Computed values

When BC2N (P222_1) (-1% uniaxial strain along [001]) is calculated with DFT-PBEsol, the static dielectric constant ε0 is 6.7.

We ran DFT-PBE on OsPAs (Pmn2_1) (at 4 GPa) (remark: doubtful) and found that its static dielectric constant ε0 is 31.2.

Measurements on unstrained Li3N (P6/mmm) find a static permittivity of 6 (along c, infrared reflectivity). When Li3N (P6/mmm) (-1% biaxial strain in the (0001) plane) is calculated with DFT-r2SCAN, the static dielectric constant ε0 is 9.6.

When Y2O3 (cubic, Ia-3) is measured, the static permittivity is 15. We ran DFT-PBE on Y2O3 (Pbcn) and found that its static dielectric constant ε0 is 20.5.

We ran DFT-PBEsol on CsKHCl (P4mm) (-1.2% uniaxial strain along [001]) and found that its static dielectric constant ε0 is 6.4.

Experiment gives LiCl (Fm-3m) a static permittivity of 11.05 (298 K, at 2 MHz). When LiCl (P6_3mc) is calculated with DFT-PBE, the static dielectric constant ε0 is 4.8.

We ran DFT-PBEsol on CdZnSn2O6 (R3) (remark: doubtful) and found that its static dielectric constant ε0 is 13.7.

When Al2GaInN4 (I-4) (at 5 GPa) is calculated with DFT-PBEsol, the static dielectric constant ε0 is 9.8.

As measured, CdS (hexagonal, P63mc) has a static permittivity of 8.9 (single crystal). We ran DFT-PBEsol on CdS (P6_3mc) (remark: doubtful) and found that its static dielectric constant ε0 is 9.8.

We ran DFT-PBEsol on rhombohedral Al4C3 (R-3m) (+1.5% biaxial strain in the (0001) plane) and found that its static dielectric constant ε0 is 18.3.

When unstrained SiC (phase not stated, 6-layer polytype) is measured, the static permittivity is 9.7 (given for both 3C and 6H polytypes). We ran DFT-PBE on wurtzite SiC (-1% uniaxial strain along [0001]) and found that its static dielectric constant ε0 is 10.5.

We ran DFT-PBEsol on NbPb2ScO6 (Amm2) (-2% biaxial strain in the (001) plane) and found that its static dielectric constant ε0 is 40.5.

When Zn2SSe (P3m1) (-2.25% uniaxial strain along [0001], other dimensions held) is calculated with DFT-PBEsol, the static dielectric constant ε0 is 9.2.

We ran DFT-PBEsol on AgLiBaGeSe4 (I-4) (+3% uniaxial strain along [001]) (remark: doubtful) and found that its static dielectric constant ε0 is 11.2.

When Ga2AlP3 (I-4m2) (+2% biaxial strain in the (001) plane) is calculated with DFT-PBEsol, the static dielectric constant ε0 is 12.2.

When rock-salt CaTe is calculated with DFT-PBE, the static dielectric constant ε0 is 13.0.